compound; symmetry; case; method; calculated band gap [eV]; experimental value
In2BAlN4; I-4; -; HSE06@PBE; 2.50; -
TaNb3AsP3; Cm; +3% biaxial strain in the (001) plane; DFT-LDA; 0.00; -
β-trigermanium tetranitride; -; -; HSE06@PBE; 3.64; -
Pd5InAs; P4/mmm; +2% biaxial strain in the (001) plane, other dimensions held; AM05; 0.00; -
Ta3SbO10; Pm; +2.25% uniaxial strain along [010]; HSE06@PBE; 2.33; -
HgZn3S4; P-4m2; +1.2% biaxial strain in the (001) plane; HSE06@PBE; 2.27; -
8H-carborundum; P63mc; -1.5% uniaxial strain along [0001]; DFT (PBEsol); 1.57; unstrained SiC (8-layer polytype, P63mc): band gap = 2.8 eV (optical)
Mo2SSe2Te; P3m1; -; HSE06+D3(BJ)-ATM; 0.86; -
GaAl3N4; Pm; -3% uniaxial strain along [100]; r2SCAN+rVV10; 3.88; Al0.75Ga0.25N (alloy, wurtzite, P63mc): band gap = 5.25 eV (film, 300 K, deep-UV photoluminescence)
zirconium titanate; Cmmm; +1.5% uniaxial strain along [001]; GW (G0W0@PBE); 3.37; unstrained ZrTiO4 (alloy, Pbcn): band gap = 3.65 eV (diffuse reflectance at room temperature)
Sb2SeTe2; -; sheet; HSE06@PBE; 1.13; -
wurtzite InSb; P63mc; +0.8% uniaxial strain along [1-100]; PBE+D3; 0.00; unstrained InSb (zincblende, F-43m): band gap = 0.18 eV (298 K)
SnSiO4; Cmmm; -; PBE0@PBE; 4.75; -
demicheleite-(I) (BiSI); Pnma; -; HSE06 hybrid DFT; 2.42; band gap = 1.63 eV (band-edge photoluminescence peak at room temperature)
corundum-type dititanium trioxide; -; +1% biaxial strain in the (10-10) plane; LDA+U; 0.00; unstrained Ti2O3 (corundum, R-3c): band gap = 0.1 eV (earlier experiment)
ZrTeO4; Cmmm; -; PBE0@PBE; 2.76; -